Computed values

sodium silver zirconium sulfide NaAg3ZrS4 [P-43m, #215] / DFT-PBEsol / volume per atom 24.3 Å^3/atom
intermetallic Ta5Mo [Cmmm, #65] / DFT-r2SCAN / volume per atom 17.6 Å^3/atom
Ca6Si2SO [C2/m, #12] / DFT-r2SCAN / volume per atom 24.4 Å^3/atom
Sr4Ag2Cu2Bi3As [Imm2] / PET-OMat-S (machine-learned potential) / volume per atom 28.4 Å^3/atom
HfZr2STe5 [Cm] / rev-vdW-DF2 / volume per atom 28.9 Å^3/atom
Zr4C3O [Cmmm, #65] / DFT-PBEsol / volume per atom 12.5 Å^3/atom
gold bismuth antimonide Au3Bi5Sb [P31m, #157] / DFT-PBEsol / volume per atom 26.1 Å^3/atom
PdAsS [P213, #198] / DFT-PBEsol / volume per atom 17.3 Å^3/atom [observed: volume 17.56 Å³/atom (diffraction)]
CuPS3 [C2/m, #12] / BEEF-vdW / volume per atom 22.5 Å^3/atom
yttrium gallium nitride YGaN2 [P3m1, #156] / PET-OMAD-S (machine-learned potential) / volume per atom 14.6 Å^3/atom
Mo2SSe2Te [C2/m] / PET-MAD-S 1.6+D3(BJ) (machine-learned potential) / volume per atom 21.3 Å^3/atom
intermetallic TiPt3Ag2 [P2/m, #10] / DFT-PBEsol / volume per atom 15.4 Å^3/atom
WRhPt3Ni [Cmcm] / DFT-PBEsol / volume per atom 14.1 Å^3/atom
zirconium tin selenide Zr4SnSe10 [C2/m, #12] / rVV10 / volume per atom 26.4 Å^3/atom
intermetallic PdNiIn3 [P-3m1, #164] / DFT-PBEsol / volume per atom 18.5 Å^3/atom
Ti3S2SeTe3 [R3, #146] / rev-vdW-DF2 / volume per atom 23.4 Å^3/atom
Ag3AuS2 [Ibam] / DFT-HSE06 / volume per atom 20.3 Å^3/atom [observed: Ag3AuS2 (P4132): volume 19.13 Å³/atom (diffraction)]
Al [P4132, #213] / DFT-r2SCAN / volume per atom 16.4 Å^3/atom [observed: Al (Fm-3m): volume 16.60 Å³/atom (diffraction)]
Pd2CaPAs [I4mm, #107] / DFT-r2SCAN / volume per atom 17.8 Å^3/atom
magnesium titanium nitride MgTiN2 [R-3m, #166] / r²SCAN+D3(BJ) / volume per atom 9.6 Å^3/atom
gold indium silicide Au12InSi [R-3, #148] / DFT-PBEsol / volume per atom 17.3 Å^3/atom
ordered KNaZn0.5Cd1.5BiSb [Cm, #8] / DFT-PBEsol / volume per atom 29.7 Å^3/atom
Co2Cu5 [Immm] / EAM (force field) / volume per atom 11.6 Å^3/atom
GaAlAsSb [Cm] / PET-MAD-S 1.6 (machine-learned potential) / volume per atom 21.1 Å^3/atom